First-principles data

* Pb2CoWO6 (Fm-3m): r2SCAN density of states within about 0.2 eV of the Fermi energy 0.472 states/eV per atom, spin polarisation of the electronic states near the Fermi level -100 %, max. atomic spin moment m<sub>s</sub> 2.714 μ_B
* B3P2As (Pmm2), at 4 GPa: PBEsol computed bandgap energy 1.0 eV
* Pb2NbIrO6 (Fm-3m): BLYP computed bandgap energy 0.8 eV
* Zr5Cu3 (P4/mmm): r2SCAN density of states within about 0.2 eV of the Fermi energy 0.783 states/eV per atom
* Cr3SnN (Pm-3m): SevenNet-l3i5 (machine-learned potential) heat of formation -0.2 eV/atom
* intermetallic Pd<sub>2</sub>AuCuSn<sub>4</sub> (P-3m1): r2SCAN heat of formation -0.3 eV/atom
* Ru<sub>2</sub>Te (ruthenium telluride) (P6<sub>3</sub>/mmc): r2SCAN B<sub>0</sub> 183 GPa
* intermetallic Au<sub>5</sub>Ag<sub>4</sub>Bi (P3m1), on the lattice of Au5In4Bi: LDA+SOC computed bandgap energy 0.0 eV
* intermetallic NbCo<sub>8</sub> (I4/mmm), on the lattice of NbRu8: BEEF-vdW net magnetic moment μ 1.3 μ_B/atom
* Pt5Ag4 (I4/mmm): LDA density of states within about 0.2 eV of the Fermi energy 0.667 states/eV per atom
* intermetallic ScTaRuIn (P4mm): r2SCAN cell volume per atom 19 A^3/atom
* NiSrBaSbO<sub>6</sub> (F-43m), +2% biaxial strain in the (001) plane, other dimensions held: PBEsol (remark: doubtful: the average over energy may be far from the value at the Fermi level itself, and can even change the other way) density of states within about 0.2 eV of the Fermi energy 0.253 states/eV per atom
* MgSc<sub>2</sub>N (magnesium scandium nitride) (P6<sub>3</sub>/mmc): AM05 density of states within about 0.2 eV of the Fermi energy 0.991 states/eV per atom
* B11 AuTi (P4/nmm), -1.6% uniaxial strain along [001]: LDA cell volume per atom 16 A^3/atom; vs experiment: unstrained AuTi (Pm-3m): volume 17.23 Å³/atom (diffraction)
* TaVSiC<sub>3</sub> (P3m1), +0.5% uniaxial strain along [1-100]: r2SCAN c lattice constant 8.144 Å, density ρ 6.821 g/cm3, average nearest-neighbor distance 1.945 Å, shortest Si–neighbor distance in the first coordination shell 1.916 Å, maximum distance from Si to its first-shell neighbors 1.934 Å, average strain perpendicular to the loading direction -0.115 %
* C2Br6Zn (P21/c), at 2 GPa: r²SCAN+D3(BJ) cell volume per atom 25 A^3/atom
* Yb4Sb2O (I4/mmm), on the lattice of Yb4As2O: r2SCAN threshold energy for strong absorption (10 per micrometer) 1.832 eV, spectral reflectance at 589 nm 32.76 %, refractive index n (λ = 589 nm) 3.470, extinction coefficient k at 589 nm 0.813, refractive index n (λ = 193 nm) 1.839, extinction coefficient k at 193 nm 1.757
* CaF2 (Fm-3m), +3% biaxial strain in the (110) plane, other dimensions held: r2SCAN directionally averaged hole effective mass (harmonic mean) 2.071 m₀, ΔE vs. the undeformed cell 14.33 meV/atom, average in-plane stress (tensile positive) 5.306 GPa
* intermetallic Co<sub>2</sub>NiCu (P2<sub>1</sub>/m), +3% uniaxial strain along [100], other dimensions held: PBEsol average nearest-neighbor distance 2.439 Å, shortest Co–neighbor distance in the first coordination shell 2.421 Å, maximum distance from Co to its first-shell neighbors 2.578 Å
* C6H8As2 (P21/c): LDA directionally averaged hole effective mass (harmonic mean) 0.463 m₀
* SrCoGaO<sub>6</sub> (strontium cobalt gallium oxide) (P312): v2-sregTM density of states within about 0.4 eV of the Fermi energy 0.553 states/eV per atom, spin polarisation of the electronic states near the Fermi level -98.29 %, max. atomic spin moment m<sub>s</sub> 1.296 μ_B
* CaFeOTe (P21/m), -2% biaxial strain in the (001) plane: B3PW91 max. atomic spin moment m<sub>s</sub> 3.480 μ_B
* GeSnO3 (R3m): r2SCAN computed E<sub>g</sub> (direct) 2.985 eV
* Sc2NiAlO6 (R3): PBEsol+SOC density of states within about 0.2 eV of the Fermi energy 0.421 states/eV per atom, max. atomic spin moment m<sub>s</sub> 0.743 μ_B, magnitude of the largest atomic orbital magnetic moment 0.055 μ_B
* Au<sub>8</sub>Ge (gold germanide) (I4/mmm): HSE06 heat of formation 0.1 eV/atom
* α-manganous sulfate, +1.5% shear strain between [010] and [100]: mBJ net magnetic moment μ 0.8 μ_B/atom
* Mg<sub>3</sub>Zn<sub>4</sub>Te<sub>7</sub> (magnesium zinc telluride) (Cm): SevenNet-l3i5 (machine-learned potential) shear modulus (VRH average) 16.38 GPa, E<sub>VRH</sub> 43.18 GPa, ν (Hill average) 0.318, polycrystalline P-wave velocity 3.657 km/s, aggregate shear-wave velocity V<sub>S</sub> 1.889 km/s, Θ<sub>D</sub> (elastic) 198.9 K
* intermetallic TaMoRh<sub>2</sub> (P4/mmm), at 5 GPa: SevenNet-l3i5 (machine-learned potential) cell volume per atom 15 A^3/atom
* NbV<sub>2</sub>P (niobium vanadium phosphide) (Cmcm), -3% biaxial strain in the (001) plane: r2SCAN density of states within about 0.2 eV of the Fermi energy 0.502 states/eV per atom, average in-plane stress (tensile positive) -13.02 GPa
* Mn<sub>2</sub>TiS<sub>4</sub> (manganese titanium sulfide) (Cm): PET-OMat-S (machine-learned potential) heat of formation -0.9 eV/atom
* In2Ga2Sb3As (Pm): r2SCAN density ρ 5.530 g/cm3, average nearest-neighbor distance 2.611 Å, unit cell dimension a 7.637 Å, lattice parameter b 4.412 Å, c lattice constant 7.644 Å, lattice angle β of the conventional cell 109.4 degrees
* intermetallic TiMoNiGa<sub>5</sub> (Pmm2): PET-OMat-S (machine-learned potential) lowest Γ-point phonon frequency excluding acoustic modes (imaginary reported as negative) 82.60 cm-1